{"formula": "N3Sc2V(10-10) surface", "sg": "P-3m1", "case": "t_film = 5.2 Å", "xc": "DFT (PBE)", "remark": "doubtful: it includes the strain energy of another functional's geometry", "E_surf [J/m2]": 2.31}
{"formula": "Se4SnZr", "sg": "C2/m", "case": "two-dimensional structure, thickness of 4 layers", "xc": "r2SCAN+rVV10", "cleavage energy [J/m2]": 0.30}
{"formula": "Ga4PSb3", "sg": "Amm2", "xc": "SCAN", "remark": "doubtful: it includes the strain energy of another functional's geometry", "E_form [eV per atom]": -0.17}
{"formula": "HLi", "sg": "R-3m", "case": "substitutional manganese on the lithium site, doped at 1 in 16, biaxially strained by -2.4% in the (111) plane", "xc": "DFT (PBEsol)", "lattice parameter a [Å]": 2.747, "unit-cell parameter c [Å]": 6.897, "average nearest-neighbor distance at the 6-coordinate dopant site [Å]": 1.721, "volume change per atom [%]": -1.069}
{"formula": "Br4CsI2RbSn", "sg": "I-4m2", "xc": "PET-OMAD-S (machine-learned potential)", "frequency of the highest optical mode at Γ in the computed cell [cm^-1]": 200.8, "CsRbSnI6–CsRbSnBr6 mixing energy (F-43m endmembers as reference) [meV/atom]": 6.443}
{"formula": "2H-CuInO2", "sg": "P6_3/mmc", "xc": "SevenNet-0+D3(BJ) (machine-learned potential)", "cell volume per atom [Å³ per atom]": 13.9, "measured": "CuInO2 (R-3m): volume 13.60 Å³/atom (diffraction)"}
{"formula": "B11 CuTi(100) surface", "case": "t_film = 9.4 Å", "xc": "r2SCAN meta-GGA", "work function Φ [eV]": 3.60}
{"formula": "MoS3SeW", "sg": "Cm", "xc": "PET-MAD-S 1.6+D3(BJ) (machine-learned potential)", "cell volume per atom [Å³ per atom]": 18.4}
{"formula": "GeLa2Li2Si2", "sg": "Cmc2_1", "xc": "DFT-LDA", "remark": "doubtful: it includes the strain energy of another functional's geometry", "E_form [eV per atom]": -0.68}
{"formula": "Ga4Ni3(001) surface", "sg": "C2/m", "case": "t_film = 4.6 Å", "xc": "DFT (PBE)", "work function Φ [eV]": 4.31}
{"formula": "anatase IrO2", "sg": "I41/amd", "case": "(110) surface, 5.5 Å film", "xc": "r2SCAN meta-GGA", "IP [eV]": 5.79}
{"formula": "3R-MoS2", "case": "two-dimensional structure, 1L nanosheet", "xc": "DFT-LDA", "electron affinity (EA) [eV]": 4.22, "measured": "MoS2 (P63/mmc): electron affinity 4 eV"}
{"formula": "Pt3Pd2Ni3Si4", "sg": "Pm", "case": "neutral Pd vacancy (12-fold site), 24-atom cell", "xc": "DFT (PBE)", "electronic density of states near the Fermi level (within about 0.4 eV) [states/eV per atom]": 0.244}
{"formula": "AlMgO4Sc", "sg": "R3m", "xc": "DFT-LDA", "calculated widest DOS gap near the Fermi level E_F [eV]": 4.066, "calculated highest occupied to lowest unoccupied eigenvalue gap [eV]": 4.066}
{"formula": "As2Cd2Sr(0001) surface", "sg": "P-3m1", "case": "t_film = 14.7 Å", "xc": "DFT (PBE)", "remark": "doubtful: the gap is so narrow that the bands may be crossed or inverted", "calculated E_g (direct) [eV]": 0.104}
{"formula": "CTi", "case": "(001)-cut slab, roughly 11 Å in thickness, outermost Ti sites occupied by Zr", "xc": "DFT (PBEsol)", "mean NN distance [Å]": 2.140, "vertical height h between the lowest and highest atoms [Å]": 8.884, "shortest interatomic distance between a substituted site and the remainder of the film [Å]": 2.147}